First-principles data

At the LAK level, body-centered tetragonal NbO2 [I41/a] shows a C33 of 363 GPa, a C44 of 91.9 GPa and a C66 of 56.6 GPa. As measured, it has a C33 of 388 GPa (low-temperature phase (distorted rutile), at low temperature), a C44 of 94 GPa (low-temperature phase (distorted rutile), at low temperature) and a C66 of 57 GPa (295 K, ultrasonic velocities).
At the r2SCAN+D3 level, galena (PbS) shows a mean atomic volume of 26 Å^3/atom. Experimentally, PbS (Fm-3m) has a volume of 26.15 Å³/atom (diffraction).